Simulation summary

We ran r²SCAN+SOC on Ir2PdGa3 (space group No. 123) and found that its E_form is -0.5 eV atom⁻¹.

When BaSrHgSb2 (space group No. 36) is calculated with r²SCAN+D3(BJ) (remark: doubtful: it includes the strain energy of another functional's geometry), the E_form is -1.0 eV atom⁻¹.

We ran WC on TiCu2Si (space group No. 216) and found that its E_form is -0.2 eV atom⁻¹.

We ran MACE-MPA-0 (machine-learned potential) on Ba2Ac2O4IBr (space group Amm2) and found that its E_form is -3.0 eV atom⁻¹.

We ran PET-OMat-S (machine-learned potential) on MnAs2 (space group No. 58) and found that its E_form is -0.2 eV atom⁻¹.

When CrCo4 (space group No. 87) is calculated with PBEsol (remark: doubtful), the E_form is 0.0 eV atom⁻¹.

When WAlSe4 (space group No. 12) is calculated with optB88-vdW (remark: doubtful: it includes the strain energy of another functional's geometry), the E_form is -0.5 eV atom⁻¹.

We ran r²SCAN+rVV10 on CdTiWO6 (space group No. 149) and found that its E_form is -2.5 eV atom⁻¹.

When Sc3Ru2Tl (space group P4/mmm) is calculated with r2SCAN, the E_form is -0.6 eV atom⁻¹.

We ran HSE06 on TaRhNiAu (space group No. 119) and found that its E_form is -0.4 eV atom⁻¹.

When NbRu5Al4 (space group No. 123) is calculated with PET-MAD-S 1.6 (machine-learned potential), the E_form is -0.7 eV atom⁻¹.

We ran LAK on NbCdCl4 (space group C2/m) (remark: doubtful: it includes the strain energy of another functional's geometry) and found that its E_form is -1.3 eV atom⁻¹.

We ran MACE-MPA-0 (machine-learned potential) on SbTaO4 (space group Pnc2) and found that its E_form is -2.3 eV atom⁻¹.

We ran PET-OMAD-S (machine-learned potential) on RuCuAl2 (space group No. 225) and found that its E_form is -0.4 eV atom⁻¹.

We ran LDA on RbAgAsCl6 (space group No. 5) (remark: doubtful: it includes the strain energy of another functional's geometry) and found that its E_form is -1.0 eV atom⁻¹.

When Ca2AgAu5Ga4 (space group No. 71) is calculated with HSE06, the E_form is -0.4 eV atom⁻¹.

When Ti3Si (space group Pm-3n) is calculated with HSE06, the E_form is -0.4 eV atom⁻¹.

When In2BAlSb4 (space group Pm) is calculated with HSE06 (remark: doubtful: it includes the strain energy of another functional's geometry), the E_form is 0.1 eV atom⁻¹.

When HfZrB4 (space group No. 47) is calculated with mBEEF, the E_form is -1.0 eV atom⁻¹.

We ran SG4 on InGa2As3 (space group No. 119) and found that its E_form is -0.2 eV atom⁻¹.

We ran vdW-DF2 on HfPd (space group No. 11) and found that its E_form is -0.6 eV atom⁻¹. Experimentally, HfPd (Cmcm) has a formation enthalpy of -134.8 kJ/mol (high-temperature mixing calorimetry at 1400 K).

When Rb4IrO4 (space group No. 12) is calculated with PBEsol, the E_form is -1.2 eV atom⁻¹.

We ran LDA on NbCuAl (space group P63/mmc) and found that its E_form is -0.2 eV atom⁻¹.

When Ti6Zn2C (space group No. 123) is calculated with PBEsol, the E_form is -0.3 eV atom⁻¹.

We ran r²SCAN-L on silver aluminum sulfide (space group No. 156) and found that its E_form is -0.8 eV atom⁻¹.

We ran TM on ZrNbMoIr (space group No. 216) and found that its E_form is -0.4 eV atom⁻¹.

We ran HSE06 on BaCuInSn2 (space group No. 44) and found that its E_form is -0.4 eV atom⁻¹.

We ran r2SCAN on Hg3Zn2Se5 (space group No. 160) and found that its E_form is -0.5 eV atom⁻¹.

We ran OFR2 on C5Ge4Si3 (space group No. 156) (remark: doubtful: it includes the strain energy of another functional's geometry) and found that its E_form is 0.6 eV atom⁻¹.

We ran AM05 on BaSn2Te3 (space group No. 164) and found that its E_form is -0.8 eV atom⁻¹.

When SrBrI (space group P4/nmm) is calculated with HSE06 (remark: doubtful: it includes the strain energy of another functional's geometry), the E_form is -2.1 eV atom⁻¹.

We ran PBEsol on La2ScAlO6 (space group R-3) and found that its E_form is -3.5 eV atom⁻¹.